Computed values

thortveitite (Sc₂Si₂O₇) (space group C2/m)
functional: B3LYP
calculated E_g (direct): 6.728 eV

Mg₂TiO₄ (space group I4/mmm)
functional: HSE06
calculated E_g (direct): 3.595 eV

ordered GaTe₀.₅Se₀.₅ (space group P6₃mc), +1.6% biaxial strain in the (0001) plane, other dimensions held
functional: r2SCAN+D3(BJ)
calculated E_g (direct): 0.732 eV
measured: GaTe0.5Se0.5 (alloy, monoclinic, C2/m): band gap 1.8 eV (nanostructure, photoluminescence)

PbFI, 2D slab, +2% uniaxial strain in its plane, at right angles to a shortest lattice vector, other dimensions held
functional: rMS-RPBEl
calculated E_g (direct): 3.024 eV

ordered Ge₀.₅Si₀.₅O₂ (space group Cmmm)
functional: QSGW
calculated E_g (direct): 7.235 eV

SrMg2Sb2O8 (space group R-3), +2.25% biaxial strain in the (0001) plane
functional: HSE06
calculated E_g (direct): 3.699 eV
hole effective mass m_h* harmonically averaged over directions: 2.905 m₀
strain energy: 7.222 meV per atom
average in-plane normal stress (+ tensile, − compressive): 3.810 GPa

AgBr3 (space group R-3m)
functional: PBEsol0
calculated E_g (direct): 1.982 eV

ordered Al₀.₅In₀.₅S (space group R3̄m), on the lattice of ScInS2
functional: HSE06
calculated E_g (direct): 1.966 eV

TlH₂N (space group P2₁/m), +0.5% biaxial strain in the (001) plane
functional: B1WC
calculated E_g (direct): 1.855 eV

Cs₂HfBr₅I (space group I4mm)
functional: sX-LDA
calculated E_g (direct): 3.346 eV

ordered AlGaS₀.₅Se₂.₅ (space group Cm)
functional: HSE06+D3(BJ)
calculated E_g (direct): 1.367 eV

Ba₂SnAsBi (space group Cmc2₁)
functional: HSE06
calculated E_g (direct): 0.442 eV

LuSiO (space group R3̄m), +2.25% shear strain between [11-20] and [1-100]
functional: HSE06
calculated E_g (direct): 1.654 eV
hole effective mass m_h* harmonically averaged over directions: 0.617 m₀
strain energy: 1.821 meV per atom
shear stress τ: 1.586 GPa

ordered Mg₀.₅Cd₀.₅O (space group P4/mmm)
functional: HSE06
calculated E_g (direct): 3.586 eV

Mg2Zn5STe6 (space group Cm), on the lattice of Mg2Cd5STe6
functional: vdW-DF-cx
calculated E_g (direct): 0.903 eV

LuCl₃ (space group P6₃/m), on the lattice of LuBr3
functional: HSEsol
calculated E_g (direct): 5.394 eV